DFT results

r²SCAN+D3(BJ) predicts that NbSe<sub>2</sub>H (R3m) has a density of 6.237 g/cm^3, a mean nearest-neighbour distance of 2.304 Å, a unit-cell parameter a of 3.417 Å, a lattice parameter c of 19.90 Å and a ⟨d<sub>NN</sub>⟩ (Se site, 6-fold coordination) of 2.638 Å.

r2SCAN gives Ti3Ag4 (I4/mmm) a density of 8.077 g/cm^3, a mean nearest-neighbour distance of 2.792 Å, a unit-cell parameter a of 3.312 Å, a lattice parameter c of 21.56 Å and a mean first-shell distance ⟨R⟩ for the Ag site of 2.923 Å.

r2SCAN predicts that Na<sub>4</sub>Ag<sub>2</sub>PSb (Amm2) (remark: without LO-TO splitting) has a highest Γ-point phonon frequency of 302 cm⁻¹.

MACE-MPA-0 (machine-learned potential) predicts that sodium oxide (Pnma) has a formation energy of -1.24 eV/atom. In the lab, Na2O (C1 (antifluorite), Fm-3m) shows a formation enthalpy of -418 kJ/mol (298 K).

r²SCAN+D3(BJ) predicts that Hg<sub>3</sub>As<sub>2</sub>I<sub>2</sub> (P-1) has a formation energy of -0.22 eV/atom.

r2SCAN gives B<sub>2</sub>AsSb (R3m) (+0.8% biaxial strain in the (0001) plane) a unit-cell parameter a of 3.587 Å, a lattice parameter c of 17.43 Å, a density of 5.602 g/cm^3, a mean nearest-neighbour distance of 2.129 Å, a minimum first-shell coordination distance d<sub>min</sub> of As of 2.061 Å and a distance from arsenic to the furthest atom in its first coordination sphere of 2.173 Å.

PBEsol predicts that TaWV2P4 (Fmm2) has a formation energy of -0.85 eV/atom.

PBE0 gives M-YTaO4 (C2/c) (+1% uniaxial strain along [100]) an atomic volume of 12.3 Å³ per atom. Experimentally, unstrained YTaO4 (P2/c) has a volume of 12.21 Å³/atom (diffraction).

r2SCAN predicts that Sr<sub>2</sub>Bi<sub>2</sub>Se<sub>7</sub> (Imma) (remark: without LO-TO splitting) has a highest Γ-point phonon frequency of 179 cm⁻¹.

PBEsol predicts that Ba<sub>2</sub>LaAsO<sub>6</sub> (C2/m) has an atomic volume of 14.6 Å³ per atom.

PBE0 gives SrCaYAgSe4 (P2/m) a calculated bandgap of 2.51 eV.

SevenNet-l3i5 (machine-learned potential) predicts that CdLuNO (Pmma) has a lowest zone-centre optic mode frequency (negative when imaginary) of 52.84 cm⁻¹.

MACE-MPA-0 (machine-learned potential) gives HfW2N (P4/nmm) (remark: without LO-TO splitting) a highest Γ-point phonon frequency of 583 cm⁻¹.

AM05 gives CaAuAlSi2 (I-4m2) an atomic volume of 18.4 Å³ per atom.

r2SCAN gives Sc2S3 (Immm) a calculated bandgap of 1.43 eV. As measured, Sc2S3 (Fddd) has a band gap of 2.8 eV.

r²SCAN+rVV10 gives Sn<sub>2</sub>PtS<sub>2</sub>Se<sub>4</sub> (P3m1) (remark: without LO-TO splitting) a highest Γ-point phonon frequency of 325 cm⁻¹.